Simulation summary

1. BeSO₄ in I4̄, no. 82, (001) plane strained biaxially by +1.2%: PBEsol S-wave velocity of the polycrystalline material 3.659 km/s, θD from elastic constants 520.0 K
2. Ga3P2Sb in I-4m2: PBEsol C33 111.7 GPa, C44 51.14 GPa, Hill-averaged Poisson ratio 0.250, Vickers hardness HV from an empirical formula 6.433 GPa, longitudinal wave speed cL in a polycrystal 5.163 km/s, S-wave velocity of the polycrystalline material 2.981 km/s
3. chalcopyrite GaLiTe₂: PBEsol G_Hill 12.41 GPa, Hill-averaged Young's modulus 32.64 GPa, C11 40.72 GPa, C12 20.12 GPa, C13 25.90 GPa
4. fluorite-type SrF₂, (001) plane strained biaxially by -3.6%: PET-OMat-S (machine-learned potential) atomic volume 16.0 Å³ per atom [measured: unstrained SrF2 (Fm-3m): volume = 15.54 Å³/atom (diffraction)]
5. WTa₂N₃ in P6̄m2, no. 187: r²SCAN+rVV10 (remark: doubtful: it includes the strain energy of another functional's geometry) formation enthalpy -1.02 eV/atom
6. Li₃Sb in Fm3̄m, no. 225: PET-OMAD-S (machine-learned potential) atomic volume 17.0 Å³ per atom [measured: volume = 17.64 Å³/atom (diffraction)]
7. MoVN₂ in Pmm2, no. 25: PBEsol bulk modulus K 368 GPa
8. VTaCN in P-6m2: RPBE calculated bandgap energy 0.00 eV
9. Hf₂ZrC₃ in P3̄m1, no. 164: r2SCAN density of states within about 0.2 eV of the Fermi energy 0.121 states/eV per atom
10. W7Ti in Pm-3: PBEsol atomic volume 15.9 Å³ per atom
11. zincblende BeTe: LAK atomic volume 23.4 Å³ per atom
12. B1 LiCl, (001) plane strained biaxially by +2.4%: LDA (remark: doubtful) reciprocal of the direction-averaged inverse hole effective mass 1.098 m_0